Simulation summary

## delafossite silver aluminate (R-3m, no. 166), -1.5% uniaxial deformation along [1-100]
r2SCAN results
c-axis lattice parameter: 18.41 angstrom
theoretical density: 6.358 g cm⁻³
nearest-neighbor distance averaged over all atoms: 1.950 angstrom
shortest O–neighbor distance in the first coordination shell: 1.897 angstrom
distance from O to its farthest first-shell neighbor: 2.110 angstrom
mean lateral strain ε_lat: 0.281 %
observed: unstrained AgAlO2 (3-layer polytype, R-3m): a = 2.89, c = 18.27 Å (powder)

## CsPb2F5 (I4/mmm), +1.6% uniaxial strain along [100]
r2SCAN results
c-axis lattice parameter: 13.81 angstrom
theoretical density: 6.842 g cm⁻³
nearest-neighbor distance averaged over all atoms: 2.453 angstrom
shortest Pb–neighbor distance in the first coordination shell: 2.313 angstrom
distance from Pb to its farthest first-shell neighbor: 2.428 angstrom
mean lateral strain ε_lat: -0.479 %

## rubidium hexachlorozirconate (R-3, no. 148), ε_biax = +1.2% in the (11-20) plane
r2SCAN+D3(BJ) results
c-axis lattice parameter: 17.68 angstrom
theoretical density: 3.021 g cm⁻³
nearest-neighbor distance averaged over all atoms: 2.708 angstrom
shortest Zr–neighbor distance in the first coordination shell: 2.469 angstrom
distance from Zr to its farthest first-shell neighbor: 2.473 angstrom
relative change in the (11-20) interplanar spacing: -0.730 %
observed: unstrained Rb2ZrCl6 (Fm-3m): density = 2.94 g/cm³ (298 K)

## ZnN6 (C2, no. 5), ε_biax = -1.6% in the (001) plane
r2SCAN results
remark: doubtful: two programs disagree under PBEsol
c-axis lattice parameter: 7.282 angstrom

## LuNi2Si2 (I4/mmm, no. 139), +2% uniaxial deformation along [100]
r2SCAN results
c-axis lattice parameter: 9.374 angstrom
theoretical density: 8.038 g cm⁻³
nearest-neighbor distance averaged over all atoms: 2.416 angstrom
shortest Lu–neighbor distance in the first coordination shell: 3.015 angstrom
distance from Lu to its farthest first-shell neighbor: 3.081 angstrom
mean lateral strain ε_lat: -0.485 %

## SrB2PtO6 (R-3, no. 148), ε_biax = +1% in the (11-20) plane
r2SCAN results
c-axis lattice parameter: 17.07 angstrom
theoretical density: 5.699 g cm⁻³
nearest-neighbor distance averaged over all atoms: 1.555 angstrom
shortest B–neighbor distance in the first coordination shell: 1.376 angstrom
distance from B to its farthest first-shell neighbor: 1.380 angstrom
relative change in the (11-20) interplanar spacing: -0.802 %

## ordered GaP0.2As0.2Sb0.6 (R3m, no. 160), +0.5% uniaxial deformation along [11-20]
r2SCAN results
c-axis lattice parameter: 51.17 angstrom
theoretical density: 5.250 g cm⁻³
nearest-neighbor distance averaged over all atoms: 2.506 angstrom
shortest Ga–neighbor distance in the first coordination shell: 2.360 angstrom
distance from Ga to its farthest first-shell neighbor: 2.661 angstrom
mean lateral strain ε_lat: -0.140 %

## magnesium telluride (R-3m, no. 166), -2% uniaxial deformation along [11-20]
HSE06+D3 results
c-axis lattice parameter: 21.48 angstrom
theoretical density: 3.854 g cm⁻³
nearest-neighbor distance averaged over all atoms: 2.768 angstrom
shortest Te–neighbor distance in the first coordination shell: 2.768 angstrom
distance from Te to its farthest first-shell neighbor: 2.882 angstrom
mean lateral strain ε_lat: 0.722 %
observed: unstrained MgTe (wurtzite, P63mc): density = 3.85 g/cm³

## AlBAs2 (P-4m2), -3% biaxial strain in the (100) plane
r2SCAN results
c-axis lattice parameter: 10.44 angstrom
theoretical density: 4.513 g cm⁻³
nearest-neighbor distance averaged over all atoms: 2.202 angstrom
shortest As–neighbor distance in the first coordination shell: 2.101 angstrom
distance from As to its farthest first-shell neighbor: 2.378 angstrom
relative change in the (100) interplanar spacing: 1.669 %

## copper(III) fluoride (R-3c, no. 167), ε_biax = -2.4% in the (10-10) plane
r2SCAN results
c-axis lattice parameter: 12.62 angstrom
theoretical density: 4.368 g cm⁻³
nearest-neighbor distance averaged over all atoms: 1.845 angstrom
shortest F–neighbor distance in the first coordination shell: 1.836 angstrom
distance from F to its farthest first-shell neighbor: 1.885 angstrom
relative change in the (10-10) interplanar spacing: 1.564 %

## La2Zn2PSbO2 (P4mm, no. 99), +1.5% uniaxial deformation along [100]
r2SCAN results
c-axis lattice parameter: 9.237 angstrom
theoretical density: 6.185 g cm⁻³
nearest-neighbor distance averaged over all atoms: 2.467 angstrom
shortest La–neighbor distance in the first coordination shell: 2.376 angstrom
distance from La to its farthest first-shell neighbor: 2.409 angstrom
mean lateral strain ε_lat: -0.381 %

## Ba2As (I4/mmm, no. 139), ε_biax = +1.5% in the (100) plane
PBEsol results
c-axis lattice parameter: 18.07 angstrom
theoretical density: 5.303 g cm⁻³
nearest-neighbor distance averaged over all atoms: 3.357 angstrom
shortest Ba–neighbor distance in the first coordination shell: 3.324 angstrom
distance from Ba to its farthest first-shell neighbor: 3.609 angstrom
relative change in the (100) interplanar spacing: -0.693 %
observed: unstrained Ba2As (I4/mmm): a = 5.13, c = 17.36 Å (diffraction)

## TiSnTaSe6 (P3m1, no. 156), ε_biax = -1% in the (10-10) plane
r2SCAN+D3(BJ) results
c-axis lattice parameter: 18.32 angstrom
theoretical density: 6.583 g cm⁻³
nearest-neighbor distance averaged over all atoms: 2.607 angstrom
shortest Ta–neighbor distance in the first coordination shell: 2.611 angstrom
distance from Ta to its farthest first-shell neighbor: 2.620 angstrom
relative change in the (10-10) interplanar spacing: 0.376 %

## Ruddlesden-Popper K3Zn2F7, ε_biax = +1.6% in the (100) plane
r2SCAN results
c-axis lattice parameter: 21.43 angstrom
theoretical density: 3.581 g cm⁻³
nearest-neighbor distance averaged over all atoms: 2.205 angstrom
shortest Zn–neighbor distance in the first coordination shell: 2.004 angstrom
distance from Zn to its farthest first-shell neighbor: 2.057 angstrom
relative change in the (100) interplanar spacing: -1.021 %
observed: unstrained K3Zn2F7 (I4/mmm): a = 4.063, c = 21.22 Å (diffraction)

## ZrPtGa (P63/mmc, no. 194), -0.75% uniaxial deformation along [11-20]
r2SCAN results
c-axis lattice parameter: 6.025 angstrom
theoretical density: 11.50 g cm⁻³
nearest-neighbor distance averaged over all atoms: 2.694 angstrom
shortest Pt–neighbor distance in the first coordination shell: 2.559 angstrom
distance from Pt to its farthest first-shell neighbor: 2.571 angstrom
mean lateral strain ε_lat: 0.277 %

## seleninyl fluoride (P21/m, no. 11)
r2SCAN+D3(BJ) results
c-axis lattice parameter: 4.529 angstrom
theoretical density: 3.510 g cm⁻³
nearest-neighbor distance averaged over all atoms: 1.676 angstrom
conventional unit-cell parameter β: 109.5 degrees